{"formula": "BaBi2Zn", "sg": "I4/mmm", "xc": "r2SCAN+rVV10", "mean energy of a set of vacancies [eV]": 0.98}
{"formula": "lithium hexafluorotantalate(01-12) surface", "sg": "R-3", "xc": "band alignment in G0W0 (on r2SCAN's bands)", "ionisation energy by G0W0 [eV]": 13.35, "electron affinity by G0W0 at the most stable face [eV]": 2.21}
{"formula": "Pd2S", "sg": "Cmcm", "xc": "r²SCAN", "shear modulus [GPa]": 17, "Young's modulus [GPa]": 45}
{"formula": "HgGa4Sb4Te", "sg": "R3m", "xc": "the study of doping limits (r2SCAN, against HSE06's band edges)", "n-type doping limit below the conduction-band bottom [eV]": -0.15, "p-type doping limit above the valence-band top [eV]": 0.19, "lower doping limit [eV]": -0.15}
{"formula": "O11PbTe5(100) surface", "sg": "C2/c", "xc": "the study of adsorption in HSE06+D4 (starting from r2SCAN's structures)", "adsorption energy of OH by HSE06+D4 [eV]": 2.02}
{"formula": "Pr2Au5Zn5", "sg": "Pmmm", "xc": "r2SCAN+rVV10", "shear modulus [GPa]": 41, "Young's modulus [GPa]": 111}
{"formula": "CaNb2Ir2", "sg": "I4/mmm", "xc": "RPA on RPBE's orbitals, for r2SCAN+rVV10's lowest face", "surface energy by the RPA [J/m²]": 1.67}
{"formula": "ABW-type AlO4RbSi", "xc": "r²SCAN", "net moment [μB per atom]": 0.00}
{"formula": "IrLiSn2", "sg": "Cmcm", "xc": "r²SCAN", "net moment [μB per atom]": 0.00}
{"formula": "As3Be2PSn2", "sg": "C2", "case": "substitutional Nb impurity at the Sn site (Nb_Sn)", "xc": "the study of a defect in HSE06 (with r2SCAN's lattice and size correction)", "defect's donor level by HSE06, below the conduction-band bottom [eV]": 1.21, "defect's acceptor level by HSE06, above the valence-band top [eV]": 0.75, "defect's deepest level by HSE06, from the nearer band edge [eV]": 0.63}
{"formula": "monoclinic tungsten(IV) oxide", "xc": "r2SCAN+U", "remark": "the magnetic order is undecided", "net moment [μB per atom]": 0.00}
{"formula": "EuMg2Ag", "sg": "Cmcm", "case": "(010) surface", "xc": "r²SCAN", "surface energy [J/m²]": 0.71}
{"formula": "PrCuS2", "sg": "P21/c", "xc": "r2SCAN+rVV10", "remark": "4f moments left out", "net moment [μB per atom]": 0.00}
{"formula": "AgAlHg2Se4", "sg": "I-42m", "xc": "r2SCAN+rVV10", "energy of a vacancy of Se in a face [eV]": 1.48}
{"formula": "Zn(H2PO2)2", "sg": "Pmma", "xc": "r2SCAN+rVV10", "calculated band gap [eV]": 4.64}
{"formula": "LaMg2Sb2", "sg": "P-3m1", "xc": "r2SCAN+rVV10", "elongation of the equilibrium shape": 1, "flatness of the equilibrium shape": 1.049, "share of the equilibrium shape on its main form of face [%]": 33, "mean surface energy of the equilibrium shape [J/m²]": 0.68, "formation energy of a 5 nm particle [eV per atom]": -0.699, "sphericity of the equilibrium shape": 0.94}
{"formula": "CuEr4S3", "sg": "Cmmm", "xc": "r²SCAN", "remark": "4f moments left out", "net moment [μB per atom]": 0.00}
{"formula": "InSiTe3(0001) surface", "sg": "P-31m", "xc": "band alignment in G0W0 (on r2SCAN's bands)", "ionisation energy by G0W0 [eV]": 6.01, "electron affinity by G0W0 at the most stable face [eV]": 4.94}
{"formula": "Ag2Ga2S3Se", "sg": "C2", "case": "substitutional Cu impurity at the Ga site (Cu_Ga)", "xc": "r2SCAN, against HSE06's band edges", "peak of the defect's emission [eV]": 0.39, "defect's classical barrier to capture [eV]": 0.27}
{"formula": "Nb3V", "sg": "Fm-3m", "xc": "r²SCAN", "bulk modulus [GPa]": 157}
{"formula": "As2Ca2Cd", "sg": "Cm", "xc": "HSE06", "calculated least direct gap [eV]": 1.43, "calculated band gap with spin-orbit coupling [eV]": 1.34, "measured": "band gap = 1.0 eV (UV/vis absorption)"}
{"formula": "Ba2Cu2Nd2O11Ti2(103) surface", "sg": "P4/mmm", "xc": "r²SCAN", "remark": "may be polar", "surface energy [J/m²]": 1.18}
{"formula": "Pt5Rh7", "sg": "C2/m", "xc": "r²SCAN", "remark": "the magnetic order is undecided", "net moment [μB per atom]": 0.25}
{"formula": "Na2PRb", "sg": "Pmmn", "xc": "r2SCAN+rVV10", "volume [Å³ per atom]": 29.3}
{"formula": "Fe2Pd5(201) surface", "sg": "C2/c", "xc": "RPBE", "adsorption energy of O by RPBE [eV]": -0.05}
{"formula": "C2CaO6Sr", "sg": "Pmc21", "xc": "HSE06", "scattering efficiency of the strongest Raman line above 50 cm⁻¹ in HSE06 [10⁻⁹ per cm and steradian]": 21.7, "scattering efficiency of all the Raman lines above 50 cm⁻¹, longitudinal ones aside, in HSE06 [10⁻⁹ per cm and steradian]": 131.8, "share of the strongest Raman line in the spectrum's area, in HSE06 [%]": 16, "highest vibration at Γ, without the longitudinal shift, in HSE06 [cm⁻¹]": 1595}
{"formula": "NiSc2Si3(110) surface", "sg": "Fmmm", "case": "spin-unpolarized", "xc": "r²SCAN", "work function [eV]": 4.24}
{"formula": "LiH5C3O4", "sg": "P21/c", "xc": "r2SCAN+rVV10", "exfoliation energy [meV/Å²]": 27.18}
{"formula": "wurtzite-stannite Cu2MgSe4Si", "xc": "r²SCAN", "energy of the cheapest swap of two unlike atoms [eV]": 0.27}
{"formula": "CdF6Si", "sg": "R-3", "xc": "r²SCAN", "bulk modulus [GPa]": 27}
{"formula": "Pt5Ti2V(101) surface", "sg": "Ibam", "xc": "r²SCAN", "surface energy [J/m²]": 1.95}
{"formula": "Ba4H2O5", "sg": "P-3m1", "xc": "r²SCAN", "density [g/cm³]": 5.17, "energy above competing phases [meV/atom]": 34, "cohesive energy [eV/atom]": 4.81}